Simulation summary

With r2SCAN+rVV10, we obtain for BeF$_6$Ni (space group Pbca, orthorhombic) a computed band gap of 1.8 eV.
Calculations on Br$_2$Cl$_4$Cs$_2$Sn (space group I4/mmm, tetragonal) with HSE06 yield a computed band gap of 3.1 eV.
Calculations on ordered MgTe$_{0.75}$Se$_{0.25}$ (space group P-4m2, tetragonal) with HSE06 yield a computed band gap of 3.1 eV.
With HSE06, we obtain for copper(I) bromide-IV a computed band gap of 2.5 eV. Measurements on CuBr (γ, F-43m) find a band gap of 2.91 eV (298 K, direct).
Calculations on Cu$_3$KS$_2$ (space group C2/m, monoclinic) with r2SCAN yield a computed band gap of 0.3 eV.
Calculations on strontium hydroxide (Sr(OH)$_2$) (space group Pnma, orthorhombic) with HSE06 yield a computed band gap of 6.0 eV.
Calculations on cubic cesium tin chloride with HSE06 yield a computed band gap of 1.1 eV. In experiments on CsSnCl3 (Pm-3m), the band gap is 2.83 eV (cubic perovskite, powder, 300 K, UV-visible diffuse reflectance).
With HSE06, we obtain for O$_{12}$Sc$_6$Te (space group R-3, rhombohedral) a computed band gap of 5.4 eV.
Calculations on ordered Ge$_{0.75}$Si$_{0.25}$O$_2$ (space group P3$_2$21, trigonal) with r2SCAN yield a computed band gap of 4.6 eV.
Calculations on Cs2Sn2O3 (space group I213) with HSE06 yield a computed band gap of 2.2 eV.
Calculations on CaH$_5$Rb$_3$ (space group P4/mmm, tetragonal) with r2SCAN yield a computed band gap of 3.3 eV.
With HSE06, we obtain for KNaO$_3$Si (space group P2$_1$, monoclinic) a computed band gap of 5.8 eV.
With HSE06, we obtain for BrClTl (space group I4$_1$, tetragonal) a computed band gap of 2.6 eV.
Calculations on F$_2$Hg$_3$Se$_2$ (space group I2$_1$3, cubic) with r2SCAN+rVV10 yield a computed band gap of 2.3 eV.
Calculations on iron ditelluride (FeTe$_2$) (space group Pa-3, cubic) with HSE06 yield a computed band gap of 0.0 eV. In experiments on FeTe2 (marcasite, Pnnm), the band gap is 0.92 eV (polycrystal, thermal gap, from data above 600 K).
Calculations on vacancy-ordered double perovskite Cs2TeCl6 (space group Fm-3m) with DD-r2SCANH with spin-orbit coupling yield a computed band gap of 4.3 eV. In experiments on it, the optical gap is 2.51 eV (powder, optical absorption edge).
Calculations on PtV (space group P4/mmm, tetragonal) with r2SCAN+rVV10 yield a computed band gap of 0.0 eV.
With HSE06, we obtain for Ba$_4$FN$_3$Zn (space group I4mm, tetragonal) a computed band gap of 1.0 eV.
Calculations on ClFGd$_2$O$_2$ (space group Amm2, orthorhombic) with r2SCAN yield a computed band gap of 4.7 eV.
Calculations on Mg$_3$O$_5$Ti$_2$ (space group I4/mmm, tetragonal) with HSE06 yield a computed band gap of 0.0 eV.
With r2SCAN+rVV10, we obtain for F$_8$PbTh (space group P-4, tetragonal) a computed band gap of 3.6 eV.
Calculations on Ca$_2$LaNbO$_6$ (space group R3, rhombohedral) with r2SCAN yield a computed band gap of 4.3 eV.
With HSE06, we obtain for BGe$_3$H$_4$NO$_8$ (space group P-1, triclinic) a computed band gap of 5.3 eV.
With DD-RSH-CAM with spin-orbit coupling, we obtain for rubidium germanium bromide (RbGeBr$_3$) (space group P2$_1$/m, monoclinic) a computed band gap of 5.2 eV. When RbGeBr3 (perovskite) is measured, the band gap is 2.74 eV.
With r2SCAN, we obtain for NaTlCdF6 (space group I4mm) a computed band gap of 1.0 eV.
Calculations on tantalum dioxychloride (TaO$_2$Cl) (space group Cmcm, orthorhombic) with DD-r2SCANH with spin-orbit coupling yield a computed band gap of 4.3 eV.
With HSE06, we obtain for BiLuO$_4$ (space group I-4m2, tetragonal) a computed band gap of 2.4 eV.
With HSE06, we obtain for ferroelectric sodium nitrite a computed band gap of 4.4 eV. Measurements on NaNO2 (Imm2) find an optical gap of 3.14 eV (293.15 K, optical absorption edge).
Calculations on cubic perovskite RbMgF3 (space group Pm-3m) with QSGW yield a computed band gap of 14.5 eV.
Calculations on SbOCl (space group P4/nmm) with HSE06 yield a computed band gap of 2.7 eV.
Calculations on AuBa$_4$CsPt$_4$ (space group Cm, monoclinic) with PBE yield a computed band gap of 0.0 eV.
Calculations on Na2CoIrS4 (space group P2/m) with r2SCAN+rVV10 yield a computed band gap of 0.6 eV.